Computed values

crystal	symmetry	theory	remark	average volume per atom [Å3/atom]	measured
yttrium nickel gallium silicide (Y₃NiGa₃Si₂)	P6̄2m, #189	DFT-r2SCAN	-	18.7	-
beryllium mercury telluride (BeHg₄Te₅)	I4̄, #82	SevenNet-l3i5 (machine-learned potential)	-	33.6	-
PbZnSeTe	P3m1, #156	HSE06+D3	-	32.1	-
iridium silicide (Ir₂Si)	Fm3̄m, #225	PET-OMAD-S (machine-learned potential)	-	14.5	-
Mg-Sc compound Mg₅Sc₄	I4/mmm, #139	DFT-PBEsol	-	22.9	-
Mn-Fe-Pt-Ni compound Mn₃FePt₄Ni₅	Cm, #8	DFT-r2SCAN	not the ground state	13.1	-
ZnAg₂SiS₄	Fmm2, #42	DFT-r2SCAN	-	20.7	-
potassium chloride (KCl₂)	C2/m, #12	DFT-PBEsol	-	30.7	-
cesium palladium sulfide (Cs₂PdS₂)	Cmc2₁, #36	PET-OMAD-S (machine-learned potential)	-	28.9	-
magnesium arsenide (MgAs₄)	P2₁/c, #14	DFT-r2SCAN	-	23.4	MgAs4 (P41212): volume = 22.91 Å³/atom (diffraction)
Ni-Fe-Co compound Ni₃Fe₂Co	P1, #1	MACE-MPA-0 (machine-learned potential)	-	11.3	-
AgCu2GaTe4	Amm2	MACE-MPA-0 (machine-learned potential)	-	28.7	-
InAl4As2Sb3	Cm	DFT-PBEsol	-	27.7	-
strontium titanium trioxide (SrTiO₃)	R3̄, #148	MACE-MPA-0 (machine-learned potential)	-	13.6	SrTiO3 (Pm-3m): volume = 11.91 Å³/atom (diffraction)
zinc-blende ZnPo	-	DFT-PBEsol	-	31.0	volume = 31.39 Å³/atom (diffraction)
Sc₂ZrNiCu₂Al₂Ga	Amm2, #38	DFT-PBEsol	-	15.8	-
Pt-In compound Pt₃In	I4/mmm, #139	DFT-r2SCAN	-	16.3	Pt3In (Pm-3m): volume = 15.86 Å³/atom (diffraction)
vanadium carbide (V₃C₂)	P4/mbm, #127	DFT-PBEsol	-	9.0	-
Mo2Sn3Te10	C2/m	DFT-r2SCAN	-	30.7	-
RhPdZnGa	F-43m	DFT-PBEsol	-	13.6	-
Ge5As	C2/m	DFT-HSE06	-	19.4	-
W-Pt-Ni compound WPtNi	I4mm, #107	DFT-r2SCAN	-	13.8	-
Cu7AuIn	Imm2	PET-MAD-S 1.6 (machine-learned potential)	-	13.3	-
Ag₂Sn₃SiAs₆	P1, #1	DFT-r2SCAN	-	26.3	-